First-principles data

V2Mn3 (I4/mmm) was studied in AM05, where its cell volume per atom equals 11.2 Å3/atom.

CeScSi (I4/mmm) was studied in HSE06, where its D(E) averaged from about 0.2 eV below to about 0.2 eV above E_F equals 0.358 states/eV per atom, its electron spin polarization in an energy window around E_F equals 49.66 % and its largest local magnetic moment (spin contribution) equals 1.205 μ_B. Experiment gives CeScSi (P-1) an ordered moment of 1.51 μB (for Ce, 1.5 K, neutron powder diffraction).

Within HISS, NbVW (No. 164) (remark: doubtful: it relaxed to a cell whose proportions differ from the given one's by over 8%) is found to have a cell volume per atom of 15.5 Å3/atom.

Mo₂VSi₃ (No. 38) was studied in r²SCAN, where its formation energy equals -0.24 eV/atom.

AuNi3 (Pm-3m) was studied in PBEsol, where its formation energy equals 0.09 eV/atom.

Na2LiInI4 (I4/mmm) was studied in PET-OMat-S (machine-learned potential), where its formation energy equals -1.14 eV/atom.

OsSi2 (P4/mmm) was studied in PBEsol, where its elastic stiffness constant C33 equals 461.9 GPa, its elastic stiffness constant C44 equals 64.84 GPa, its Poisson's ratio (Hill) equals 0.287, its longitudinal acoustic velocity (polycrystalline average) equals 5.991 km/s, its speed of sound (shear waves, polycrystal) equals 3.272 km/s and its Debye temperature (elastic) equals 445.4 K.

K4GaI5 (I4) was studied in PBEsol, where its total (electronic + ionic) dielectric constant equals 9.2.

Within r²SCAN, VCu (No. 221) (in the VRu lattice) (remark: without LO-TO splitting) is found to have a top zone-centre optical mode of 178 cm-1.

Within PBEsol, Ba2MgAu (P4/mmm) is found to have a formation energy of -0.35 eV/atom.

TaNi6Sn (P4/mmm) was studied in r2SCAN+rVV10, where its D(E) averaged from about 0.2 eV below to about 0.2 eV above E_F equals 0.544 states/eV per atom.

Ba₂Ag (No. 164) was studied in r²SCAN, where its crystallographic density D_x equals 4.019 g/cm³, its mean nearest-neighbor separation equals 3.345 angstrom, its cell length a equals 4.830 angstrom, its lattice constant c equals 7.824 angstrom and its mean distance between the silver site and the 6 closest atoms equals 3.345 angstrom.

Within r²SCAN, CsZnCdBO₃Cl₂ (No. 146) is found to have a formation energy of -1.97 eV/atom.

Within r²SCAN, NaYAs2O7 (C2) (remark: doubtful) is found to have an orientationally averaged effective hole mass (harmonic average) of 3.691 mₑ.

Al4N3P (Pm) was studied in r²SCAN, where its lowest q = 0 optical phonon frequency ν_opt (minus sign if imaginary) equals 169.8 cm-1.

Within HSEsol, Mg₂ZnO₃ (No. 139) is found to have a computed bandgap energy of 4.18 eV.

Within PBEsol, K₃Sc₂AlSb₃H₃ (No. 146) (in the Rb₃Sc₂AlSb₃H₃ lattice) (remark: without LO-TO splitting) is found to have a top zone-centre optical mode of 1525 cm-1.

Within PBEsol, HfAu4Ga (Cmmm) is found to have a longitudinal acoustic velocity (polycrystalline average) of 3.448 km/s, a speed of sound (shear waves, polycrystal) of 1.338 km/s and a Debye temperature (elastic) of 174.7 K.

NbWMoC₃ (No. 8) was studied in r²SCAN, where its cell volume per atom equals 10.8 Å3/atom.

MnFeAgAl3 (I4/mmm) was studied in PBEsol+SOC, where its magnetization M equals 0.38 μ_B/atom.

Mn5Mo (C2/m) was studied in r²SCAN (remark: doubtful), where its magnetization M equals 1.52 μ_B/atom.

SrZn2AgGa (I4mm) was studied in PBEsol (remark: without LO-TO splitting), where its top zone-centre optical mode equals 190 cm-1.

NaSnGaF₆ (No. 143) was studied in rVV10, where its formation energy equals -2.65 eV/atom.

MgAlAsO (No. 29) was studied in LDA, where its formation energy equals -1.63 eV/atom.

Within r2SCAN+D3(BJ)-ATM, HfPt₂Se₆ (No. 148) is found to have a formation energy of -0.75 eV/atom.

Ca4BiTe2Br (I4/mmm) (at 1.5 GPa) was studied in r²SCAN, where its lowest q = 0 optical phonon frequency ν_opt (minus sign if imaginary) equals 53.14 cm-1.

Within r²SCAN, Zr₆Cr₃NiIr₂ (No. 65) is found to have a magnetization M of 0.29 μ_B/atom.

10H-ZnS (P63mc) (+0.75% biaxial strain in the (11-20) plane) was studied in LDA, where its cell volume per atom equals 18.9 Å3/atom. Experimentally, unstrained ZnS (10-layer polytype, P63mc) has a volume of 19.76 Å³/atom (diffraction).

Y2Cu3In (Cm) was studied in HSE06 (remark: doubtful: it includes the strain energy of another functional's geometry), where its formation energy equals -0.33 eV/atom.

SiGe₅ (No. 115) was studied in SOGGA, where its cell volume per atom equals 22.0 Å3/atom.

Within PBEsol, CaAgAl₆ (No. 123) is found to have an elastic stiffness constant C33 of 110.8 GPa, an elastic stiffness constant C44 of 48.34 GPa, a Poisson's ratio (Hill) of 0.290, a longitudinal acoustic velocity (polycrystalline average) of 5.972 km/s, a speed of sound (shear waves, polycrystal) of 3.249 km/s and a Debye temperature (elastic) of 399.8 K.

SnGeHgO₂Cl₂ (No. 8) was studied in DD-r2SCANH, where its computed bandgap energy equals 3.36 eV.